First-principles data

r2SCAN run on cubic perovskite BaMoO3 finished: volume per atom = 13.3 A^3/atom
r2SCAN run on NiZrS2 (P2/m) finished: volume per atom = 17.0 A^3/atom
r2SCAN+rVV10 run on rhombohedral LaAlO3 (R-3c) finished: volume per atom = 10.8 A^3/atom; vs measured: volume 11.05 Å³/atom (diffraction)
r2SCAN+rVV10 run on LaAg2 (Imma, #74) finished: volume per atom = 23.8 A^3/atom
r2SCAN run on DyRu2CP (Cmcm) finished: volume per atom = 14.5 A^3/atom
r2SCAN+rVV10 run on Pb5Cr2V2O16 (C2, #5) finished: volume per atom = 15.2 A^3/atom
r2SCAN run on LaPrAl4 (F-43m, #216) finished: volume per atom = 22.1 A^3/atom
r2SCAN run on Mg2OsH6 (P-3m1) finished: volume per atom = 10.6 A^3/atom